First-principles data

delta′-Ti2N (space group No. 141) was studied in LDA, where its density of states within about 0.4 eV of the Fermi level equals 0.495 states/eV per atom.
Within WC, a trigonal ZnCo3Si5(11-20) slab (space group No. 156) (7.6-Å-thick slab) (remark: doubtful: it includes the strain energy of another functional's geometry) is found to have a surface energy of 1.91 J/m².
A neutral O vacancy (next to 4 Ge) in SnGeO2 (space group P4/nmm) (32-atom cell) was studied in r2SCAN+rVV10 (remark: doubtful), where its calculated widest gap near the Fermi level equals 0.217 eV.
Within r2SCAN+rVV10, orthorhombic Cu2CsBr3 (space group No. 63) is found to have a calculated widest gap near the Fermi level of 2.036 eV and a calculated gap between filled and empty levels of 2.036 eV. Measurements on it find an optical gap of 3.89 eV (powder, photoluminescence excitation peak at room temperature).
The (10-10) surface of ZrN (space group P63/mmc) (11.1 Å film) was studied in PBE, where its work function equals 3.42 eV. Experimentally, ZrN (Fm-3m) has a work function of 3.9 eV.
Within PBEsol, the (110) surface of Li2AgSn (space group F-43m) (9.3 Å film) (remark: doubtful: it includes the strain energy of another functional's geometry) is found to have a surface energy of 0.80 J/m².
Within PBEsol, rock-salt NaCl is found to have a Poisson's ratio (Hill average) of 0.257, a longitudinal speed of sound in a polycrystal of 4.641 km/s, a transverse speed of sound in a polycrystal of 2.654 km/s and an elastic Debye temperature of 313.9 K. In experiments on NaCl (Fm-3m), the Poisson's ratio is 0.25 (298 K), the longitudinal speed of sound is 4.5 km/s (halite, isotropic polycrystal average), the transverse speed of sound is 2.603 km/s (rock salt, 295 K, Hill average of measured single-crystal constants, ultrasonic pulse) and the Debye temperature is 322 K (from elastic constants at 0 K).
Neutral Li_i in rhombohedral PbLi8O6 (space group No. 148) (calculated in a cell of 30 atoms) was studied in vdW-DF-cx (remark: doubtful), where its net spin moment of the cell equals 0.123 μB and its largest spin moment on one atom equals 0.027 μB.
Within PBE, a monoclinic NiPdCs4Sb4(010) slab (space group No. 12) (15.1-Å-thick slab) (remark: doubtful: the cells may differ in a second way, such as a distortion that only some of them made, so their differences needn't come from the stated change) is found to have an ionization potential of 2.51 eV.
Within HSE06@PBE, an isolated sheet of rhombohedral Bi2Te3 (space group No. 166) (1L nanosheet) is found to have a calculated smallest direct gap of 1.844 eV. Experiment gives bulk Bi2Te3 (R-3m) a smallest direct gap of 0.18 eV.
An isolated sheet of monoclinic ZrSe3 (space group No. 11) (2 monolayers) was studied in PBE+D3(BJ), where its work function equals 5.15 eV.
Within PBEsol, rhombohedral SnZnMgGeO6 (space group No. 146) is found to have a mean electron mass of 0.26 electron masses.